TiMoS3 [P21/m] by DFT-r2SCAN => volume 17.0 Å^3/atom
La2GaAs [Cmcm] by DFT-r2SCAN => volume 29.7 Å^3/atom
Ti8ON3 [P2/m] by DFT-r2SCAN => volume 12.2 Å^3/atom
ScMg2Ge2 [P-3m1] by DFT-r2SCAN => volume 21.2 Å^3/atom
PbSc2Te4 [C2/m] by DFT-r2SCAN => volume 33.3 Å^3/atom
BiCuW2O8 [P-1] by r²SCAN+rVV10 => volume 13.1 Å^3/atom [experiment: BiCuW2O8 (P1): volume 13.12 Å³/atom (diffraction)]
chalcopyrite MgSiAs2 by DFT-HSE06 => volume 23.4 Å^3/atom
LiHoSe2 [R-3m] by DFT-r2SCAN => volume 22.9 Å^3/atom
LiMgIn [P63/mmc] by DFT-r2SCAN => volume 20.3 Å^3/atom
FeAlTiO5 [Cmc21] by r²SCAN+U => volume 10.8 Å^3/atom
In2Sn3Bi2 [Pnnm] by r²SCAN+rVV10 => volume 28.6 Å^3/atom
Ga4SnSb2Te [I-4] by r²SCAN+rVV10 => volume 29.0 Å^3/atom